Simulation summary

Fe4Ni5Zn (Pmmm) by r2SCAN → shear modulus 83 GPa, Young's modulus 216 GPa
hexagonal NiNb3S6 (No. 182) by r2SCAN → volume 17.4 Å³/atom; vs expt.: volume 17.12 Å³/atom (diffraction)
rhombohedral CuTaF6 (No. 148), (11-26) facet by r²SCAN+rVV10 → surface energy 0.30 J/m2
tetragonal ordered MgTe0.25Se0.75 (No. 121) by r²SCAN+rVV10 → net magnetic moment 0.00 μB/atom